Calculated properties

PET-OMat-S (machine-learned potential) gives HfZr3O8 [Amm2] (-1% biaxial strain in the (010) plane) an average volume per atom of 11.3 Å³ per atom.

PET-MAD-S 1.6 (machine-learned potential) predicts that HfTiN [Cmmm] has an average volume per atom of 13.8 Å³ per atom.

DFT (PBE) gives La2NiS4 [I4/mmm] (-2% uniaxial strain along [001]) an average volume per atom of 23.0 Å³ per atom.

r2SCAN meta-GGA gives WHfSi2 [P-6m2] an average volume per atom of 16.3 Å³ per atom.

BLYP predicts that SrLa2TiO6 [R32] has an average volume per atom of 18.6 Å³ per atom.

DFT (PBEsol) predicts that Li2HOCl [Pnma] has an average volume per atom of 14.5 Å³ per atom.

WC predicts that cubic BaPbO3 [Pm-3m] has an average volume per atom of 15.6 Å³ per atom. Measurements on BaPbO3 (C2/m) find a volume of 15.47 Å³/atom (diffraction).

PBE+D3(BJ) predicts that AgP2SbSe6 [C2] has an average volume per atom of 25.0 Å³ per atom.

r2SCAN meta-GGA predicts that Sn4S2SeTe [C2/m] has an average volume per atom of 27.0 Å³ per atom.

CHGNet 0.3.0 (machine-learned potential) gives BaSrTi2O6 [Fm-3m] (-2% biaxial strain in the (111) plane) an average volume per atom of 12.4 Å³ per atom.

DFT (PBE) gives Sr2HfSi2O8 [P4bm] an average volume per atom of 14.8 Å³ per atom.

rVV10 predicts that BiCu [P6_3/mmc] has an average volume per atom of 22.5 Å³ per atom.

DFT (PBEsol) predicts that TaW2 [Fmmm] has an average volume per atom of 16.2 Å³ per atom.

DFT (PBEsol) gives WMo2Si6 [C222] (+1% uniaxial strain along [100]) an average volume per atom of 13.3 Å³ per atom.

vdW-DF-cx predicts that ZrGeO4 [P-4m2] has an average volume per atom of 10.7 Å³ per atom. Experimentally, ZrGeO4 (I41/a) has a volume of 10.41 Å³/atom (diffraction).

DFT-LDA gives Na6CSe [P-6m2] an average volume per atom of 21.1 Å³ per atom.

PBE+D3(BJ) gives V2Pt3SSe9 [P3m1] an average volume per atom of 19.8 Å³ per atom.

DFT (PBE) predicts that GeInSbTe4 [I-4m2] has an average volume per atom of 31.9 Å³ per atom.

r2SCAN meta-GGA predicts that Zr3Si3N8 [R3] has an average volume per atom of 11.8 Å³ per atom.

PET-MAD-S 1.6 (machine-learned potential) gives Sc2AlN3 [I4/mmm] an average volume per atom of 10.4 Å³ per atom.

DFT (PBE) gives Nd2NiB10 [Pbam] an average volume per atom of 10.2 Å³ per atom. In experiments on it, the volume is 10.14 Å³/atom (diffraction).

DFT (PBEsol) gives Bi3Sb2Te5 [R-3m] (-1% uniaxial strain along [0001]) an average volume per atom of 30.9 Å³ per atom.

PET-OMat-S (machine-learned potential) predicts that NaFeHf2O6 [I-42m] (remark: not the ground state) has an average volume per atom of 12.3 Å³ per atom.

PBE+D3(BJ) predicts that orthorhombic SiS2 has an average volume per atom of 23.7 Å³ per atom. In experiments on SiS2 (Ibam), the volume is 24.96 Å³/atom (diffraction).